r²SCAN gives ilmenite-type lithium metaarsenate in R$\bar{3}$ a volume of 9.5 Å3/atom. Experimentally, it has a volume of 9.48 Å³/atom (diffraction). r²SCAN gives Na3TbHfO5 in C2/c a volume of 12.9 Å3/atom. r2SCAN+U predicts that Na9Fe4Mo5O24(PO4) in R3m has a volume of 13.1 Å3/atom. r²SCAN predicts that monoclinic HfTi$_{2}$O$_{6}$ in C2/m has a volume of 11.5 Å3/atom. r²SCAN gives orthorhombic LiFe$_{2}$Ge in Pmmn a volume of 12.5 Å3/atom. r2SCAN+rVV10 predicts that triclinic Ga$_{2}$O$_{2}$(SeO$_{3}$) in P1 has a volume of 12.6 Å3/atom. r²SCAN predicts that Nb5Si2 in C2/m has a volume of 16.6 Å3/atom. HSE gives triclinic Cs$_{3}$CoFe$_{3}$O$_{8}$ in P1 a volume of 19.6 Å3/atom. r2SCAN+rVV10 gives Th2ReTe in R-3m a volume of 29.0 Å3/atom. r²SCAN predicts that monoclinic Ni$_{3}$AlSn in C2/m has a volume of 13.4 Å3/atom. r2SCAN+rVV10 gives monoclinic FePdSnGeS$_{4}$ in Pc a volume of 17.8 Å3/atom. r2SCANh predicts that Mg3Be7H20 in P21 has a volume of 8.4 Å3/atom. r²SCAN gives monoclinic BaRh$_{2}$Ge$_{2}$As$_{4}$ in P2/m (non-spin-polarized) a volume of 21.7 Å3/atom. r²SCAN gives orthorhombic tungsten digermanide in Pnma a volume of 15.7 Å3/atom. r²SCAN gives rhombohedral TaNi$_{4}$CuZn$_{3}$Ga in R3m a volume of 12.4 Å3/atom. r²SCAN gives tetragonal Sc$_{4}$MoN$_{4}$ in P4/nmm a volume of 11.9 Å3/atom.